According to HSE06+D3, Fe2CoGa (F-43m, No. 216) has a Fe spin magnetic moment m_s of 3.02 Bohr magnetons and a Co spin magnetic moment m_s of 1.79 Bohr magnetons.
At the revPBE+D3 level, terbium iron garnet (Tb3Fe5O12) (remark: 4f moments left out) shows a Fe spin magnetic moment m_s of 3.56 Bohr magnetons.
According to r²SCAN, FeGe(OH)6 (P1, No. 1) has a Fe spin magnetic moment m_s of 3.48 Bohr magnetons.
At the PBE0 level, DyFeO3 (Pnma) (remark: 4f moments left out) shows a Fe spin magnetic moment m_s of 3.98 Bohr magnetons.
In experiments on MgFe2O4 (spinel, Fd-3m), the ordered moment is 2.48 μB (for Fe, Fe3+ on octahedral B site, 14 mol% Mg on A sites, neutron diffraction). According to optB88-vdW, inverse spinel MgFe2O4 (Imma, No. 74) has a Fe spin magnetic moment m_s of 3.40 Bohr magnetons.
At the r²SCAN level, Fe2BP3O12 (P6_3/m, No. 176) shows a Fe spin magnetic moment m_s of 3.92 Bohr magnetons.
When LuFeO3 (P63cm) is measured, the ordered moment is 2.84 μB (for Fe, 6 K, neutron diffraction). At the LAK level, orthorhombic LuFeO3 (Pnma, No. 62) shows a Fe spin magnetic moment m_s of 3.90 Bohr magnetons.
At the BLYP level, Ca3Fe2Si3O12 (Ia-3d, No. 230) shows a Fe spin magnetic moment m_s of 3.84 Bohr magnetons.
Experimentally, FeWO4 (P2/c) has an ordered moment of 4.75 μB (for Fe, 30 K, neutron powder diffraction). According to PBEsol with its own U and V, wolframite-type FeWO4 (using the r2SCAN+U-optimized structure) has a Fe spin magnetic moment m_s of 3.45 Bohr magnetons.
Experimentally, FeCO3 (R-3c) has an ordered moment of 5 μB (calcite type, for Fe, neutron diffraction). At the vdW-DF3-opt2 level, calcite-type FeCO3 shows a Fe spin magnetic moment m_s of 3.34 Bohr magnetons.
At the PBEsol level, chalcopyrite AgFeSe2 shows a Fe spin magnetic moment m_s of 2.93 Bohr magnetons.
Experimentally, Cs2NaFeCl6 (Fm-3m) has an ordered moment of 3.4 μB (for Fe, 1.5 K, neutron powder diffraction). At the r²SCANh level, double perovskite Cs2NaFeCl6 (Fm-3m, No. 225) shows a Fe spin magnetic moment m_s of 4.09 Bohr magnetons.
As measured, Bi2Fe4O9 (Pbam) has an ordered moment of 3.73 μB (single crystal, for Fe, 15 K, single-crystal neutron diffraction). According to revPBE+D3, Bi2Fe4O9 (Pbam) (remark: D3 may have made this false) has a Fe spin magnetic moment m_s of 3.56 Bohr magnetons and an O spin magnetic moment m_s of 0.17 Bohr magnetons.
Measurements on FeSb2O4 (P42/mbc) find an ordered moment of 3.8 μB (for Fe, 4.2 K). According to PBEsol, FeSb2O4 (P4_2/mbc, No. 135) has a Fe spin magnetic moment m_s of 3.30 Bohr magnetons.
Experiment gives Fe2B (I4/mcm) an ordered moment of 1.9 μB (tetragonal CuAl2-type, for Fe). At the B3LYP level, tetragonal Fe2B (I4/mcm, No. 140) shows a Fe spin magnetic moment m_s of 2.66 Bohr magnetons.
Experiment gives Fe2TiO4 (phase not stated) an ordered moment of 4.2 μB (for Fe, 4.2 K). At the PBE level, inverse spinel Fe2TiO4 (Imma, No. 74) shows a Fe spin magnetic moment m_s of 3.20 Bohr magnetons.
When TbFeO3 (Pnma) is measured, the ordered moment is 4.8 μB (orthorhombic perovskite, for Fe, neutron diffraction). According to PBE+U, TbFeO3 (Pnma) (remark: 4f moments left out) has a Fe spin magnetic moment m_s of 3.83 Bohr magnetons.
In experiments on Ba2BiFeS5 (Pnma), the ordered moment is 3.78 μB (orthorhombic Pnma, for Fe, neutron powder diffraction). According to r²SCAN, Ba2BiFeS5 (Pnma, No. 62) has a Fe spin magnetic moment m_s of 3.49 Bohr magnetons.
According to r²SCANh, CaFeSi2O6 (C2/c, No. 15) has a Fe spin magnetic moment m_s of 3.48 Bohr magnetons.
When FeGe2 (I4/mcm) is measured, the ordered moment is 1 μB (for Fe, 4.2 K, approximate). At the r²SCAN+rVV10 level, FeGe2 (I4/mcm, No. 140) shows a Fe spin magnetic moment m_s of 2.02 Bohr magnetons.
When Fe3Si (Fm-3m) is measured, the ordered moment is 1.2 μB (for Fe). At the BLYP level, gupeiite (Fe3Si) shows a Fe spin magnetic moment m_s of 2.53 Bohr magnetons.
As measured, FeBO3 (R-3c) has an ordered moment of 4.7 μB (for Fe, at 77 K). At the PBEsol with its own U and V level, calcite-type FeBO3 (R-3c) (on the r2SCAN+U structure) shows a Fe spin magnetic moment m_s of 3.99 Bohr magnetons.
According to revPBE, Fe2MnGa (Fm-3m) has a Fe spin magnetic moment m_s of 0.00 Bohr magnetons and a Mn spin magnetic moment m_s of 2.38 Bohr magnetons.
At the r²SCAN level, Fe2Ge3 (P-4c2, No. 116) shows a Fe spin magnetic moment m_s of 1.88 Bohr magnetons.